First-principles data

Ru5Ni2Si2Ge2 (P3m1) by MACE-MPA-0 (machine-learned potential) → frequency of the lowest Γ-point optical mode (negative values denote imaginary frequencies) 55.21 cm-1
Ba3CaTe2Se2 (Cmmm) by HSE → lattice parameter a 9.534 Å, lattice parameter b 13.25 Å, c lattice constant 4.775 Å, theoretical density 4.764 g cm⁻³, average nearest-neighbour interatomic distance 3.274 Å
Sc2Ti2BiSb (I4mm) by PBEsol+DMFT → long-time d-shell moment in the paramagnet (maximum over sites) 0.479 μB, instantaneous d-shell moment (maximum over sites) 1.730 μB, quasiparticle mass enhancement 1/Z 1.331
La2FeAlO6 (C2/m), (001)-plane biaxial strain: +3% by r2SCAN0 → net spin moment 0.50 μB/atom
Al4BP5 (R3m) by PET-OMAD-S (machine-learned potential) → V/N 18.7 Å3/atom
Sc2NiGaO6 (R3) by PBEsol+SOC → net spin moment 0.10 μB/atom
CO2-III (Cmce), at 4 GPa by HSE06+D3 → calculated VBM–CBM gap 8.61 eV
YAg2Si2 (I4/mmm) by SCAN+rVV10 → DOS within ~0.2 eV of EF 0.192 states/eV per atom
BeAs2 (C2/c), (001) plane strained biaxially by +1.6%, remaining dimensions unchanged by HSE → average nearest-neighbour interatomic distance 2.254 Å, minimum first-shell coordination distance d_min of As 2.225 Å, longest As–neighbour distance in the first coordination sphere 2.450 Å
Ag2GaBSe4 (Ama2) by GGA-PBEsol → enthalpy of formation -0.17 eV/atom
InAlNSb (Pmc21) by PET-OMAD-S (machine-learned potential) → enthalpy of formation -0.19 eV/atom
ZrTi2Nb6 (C2/m) by r²SCAN → V/N 18.3 Å3/atom
Sr3Au2Sn3Pb (P-1), ordered, space group P1, 0% unlike pairs by r²SCAN (remark: doubtful: the cell's symmetry or starting geometry may have kept it from a lower structure) → enthalpy of formation -0.68 eV/atom
Mn3Co4Sn2 (P-3m1) by GGA-PBEsol → V/N 12.8 Å3/atom
ScPt2Au (P4/mmm) by LAK → reflectivity at 589 nm 66.46 %, n at 589 nm 4.817, k at 589 nm 4.859, n at 193 nm 1.280, k at 193 nm 1.706
RuIr7 (Fm-3m) by r²SCAN → calculated VBM–CBM gap 0.00 eV
Ta3W2Nb3 (Imm2), at 12 GPa by r²SCAN → calculated VBM–CBM gap 0.00 eV
K2LiGaF6 (Fm-3m), at 5 gigapascals by r²SCAN → electron band mass 0.72 mₑ
YScGa2N4 (I-4m2) by LMBJ (remark: doubtful) → electron band mass 0.58 mₑ
Ga4AlN2P3 (R3m) by PET-OMat-S (machine-learned potential) (remark: without LO-TO splitting) → highest phonon wavenumber at q = 0 (without LO–TO splitting) 597 cm-1
MgAl2ZrO6 (P-3m1) by r²SCAN → V/N 10.6 Å3/atom
LiAgPb2Cl6 (R3) by DD-r2SCANH → photon energy at which the absorption coefficient reaches 10 μm⁻¹ 5.652 eV, reflectivity at 589 nm 10.82 %, n at 589 nm 1.980, k at 589 nm 0.000, n at 193 nm 2.852, k at 193 nm 0.642
BaHfTa2O8 (P-3m1) by GGA-PBEsol (remark: without LO-TO splitting) → highest phonon wavenumber at q = 0 (without LO–TO splitting) 974 cm-1
orthorhombic perovskite NdGaO3, (001)-plane biaxial strain: +2% by LAK → largest local magnetic moment (spin contribution) 2.730 μB [observed: unstrained NdGaO3 (Pnma): ordered moment 1.1 μB (for Nd, powder neutron diffraction)]